{"compound": "Mg₇MnO₈", "space_group": "P4/mmm, no. 123", "method": "PBEsol+U", "calculated bandgap [eV]": 1.04}
{"compound": "TFE", "space_group": "P2₁/c, no. 14", "system": "at 2 gigapascals", "method": "DD-PBE0", "calculated bandgap [eV]": 9.70}
{"compound": "Al2PAs", "space_group": "I-42d", "method": "HSE06", "calculated bandgap [eV]": 2.17}
{"compound": "Sr₄SO₃", "space_group": "P4̄3m, no. 215", "method": "PBEsol", "calculated bandgap [eV]": 2.35}
{"compound": "L12 FePt3", "space_group": "Pm-3m", "system": "+1.6% biaxial strain in the (001) plane, other dimensions held", "method": "PBEsol", "remark": "not the ground state", "calculated bandgap [eV]": 0.00}
{"compound": "Pt₃Ni₅Ge₃Si₅", "space_group": "Cm, no. 8", "system": "at 6 gigapascals", "method": "HISS", "calculated bandgap [eV]": 0.00}
{"compound": "rock-salt cerium nitride", "method": "r2SCAN", "calculated bandgap [eV]": 0.00, "measured": "band gap 0 eV (a metal, no gap)"}
{"compound": "Na₃Sc₃Ga₂N₆", "space_group": "P6̄, no. 174", "method": "HSE06", "calculated bandgap [eV]": 0.76}
{"compound": "Fe₂Co₅Ni₅", "space_group": "C2/m, no. 12", "system": "(010) plane strained biaxially by -1%", "method": "HSE06", "calculated bandgap [eV]": 0.00}
{"compound": "Ti3HfCN3", "space_group": "P4/mmm", "method": "rVV10", "calculated bandgap [eV]": 0.00}
{"compound": "Ca3Y3As2PS3", "space_group": "Cm", "method": "ωB97X", "calculated bandgap [eV]": 5.29}
{"compound": "ScHSSe", "space_group": "Cmc21", "system": "+3% biaxial strain in the (010) plane", "method": "HSEsol", "calculated bandgap [eV]": 1.99}
{"compound": "Si₂Ge₃C", "space_group": "Cm, no. 8", "method": "PBEsol", "calculated bandgap [eV]": 0.00}
{"compound": "Ca₃Mg₂Cu₂P₄", "space_group": "P3̄m1, no. 164", "method": "PBEsol", "calculated bandgap [eV]": 0.26}
{"compound": "Mo₄GaTe₄Se₄", "space_group": "F4̄3m, no. 216", "system": "(001) plane strained biaxially by -0.75%", "method": "HSE06", "calculated bandgap [eV]": 0.00}
{"compound": "CaAuAs", "space_group": "P6̄m2, no. 187", "system": "uniaxial strain ∥ [11̄00]: +1.2%", "method": "r2SCAN+D3(BJ)", "calculated bandgap [eV]": 0.00}
{"compound": "RhCo7", "space_group": "P-6m2", "method": "HISS", "calculated bandgap [eV]": 0.00}
{"compound": "CoTi₂S₄", "space_group": "C2/m, no. 12", "method": "optB88-vdW", "calculated bandgap [eV]": 0.00}
{"compound": "Cd₅S₃SeTe", "space_group": "R3m, no. 160", "system": "at 8 gigapascals", "method": "WC", "calculated bandgap [eV]": 0.00}
{"compound": "Co₆Fe₃Al₂In", "space_group": "Immm, no. 71", "method": "GAM", "calculated bandgap [eV]": 0.00}
{"compound": "AgCuSnTe₃", "space_group": "P2₁/m, no. 11", "method": "HSE06", "calculated bandgap [eV]": 0.00}
{"compound": "Ca₂HgC₃N₆", "space_group": "C2/m, no. 12", "method": "HSE06", "calculated bandgap [eV]": 2.74}
{"compound": "Sc4AsTe4", "space_group": "C2/m", "method": "LDA", "calculated bandgap [eV]": 0.00}
{"compound": "Ag3NbS3Te", "space_group": "R3m", "method": "r2SCAN", "calculated bandgap [eV]": 1.62}
{"compound": "Sr₄GeTeSe₄", "space_group": "I4/m, no. 87", "method": "HSE06", "calculated bandgap [eV]": 1.94}
{"compound": "AgCuSO₄", "space_group": "I4̄, no. 82", "method": "HSEsol", "calculated bandgap [eV]": 2.08}
{"compound": "RbKC2O2", "space_group": "Cmcm", "method": "HSE06", "calculated bandgap [eV]": 3.42}
{"compound": "CsBe₄Sb₃", "space_group": "P4/mmm, no. 123", "system": "lattice fixed to that of CsBe₄As₃", "method": "LDA (VWN)", "calculated bandgap [eV]": 0.00}
{"compound": "A15 V₃Au", "space_group": "Pm3̄n, no. 223", "system": "uniaxial strain ∥ [110]: +1%", "method": "HSE06", "calculated bandgap [eV]": 0.00, "measured": "unstrained V3Au (A15, Pm-3n): band gap 0 eV (a metal, no gap)"}
{"compound": "K2PtCl6-type rubidium hexachlorotellurate", "method": "r2SCAN", "calculated bandgap [eV]": 2.77, "measured": "optical gap 2.38 eV (300 K, diffuse reflectance)"}
{"compound": "Pb₃Nb₂HfO₉", "space_group": "P3̄m1, no. 164", "method": "HSE06", "calculated bandgap [eV]": 0.00}
{"compound": "magnesium orthotitanate", "space_group": "P3̄m1, no. 164", "system": "lattice fixed to that of Mg₂SiO₄", "method": "BLYP", "calculated bandgap [eV]": 4.70}